DFT results

Compound & Symmetry & System & lab value & Theory & Remark & Maximum zone-center phonon frequency (no LO-TO splitting) [cm⁻¹] \\
\hline
SrO2 & Cmcm & -1% biaxial strain in the (001) plane & unstrained SrO2 (I4/mmm): highest zone-centre phonon 865 cm⁻¹ (powder, Raman) & GGA-PBEsol & without LO-TO splitting & 909 \\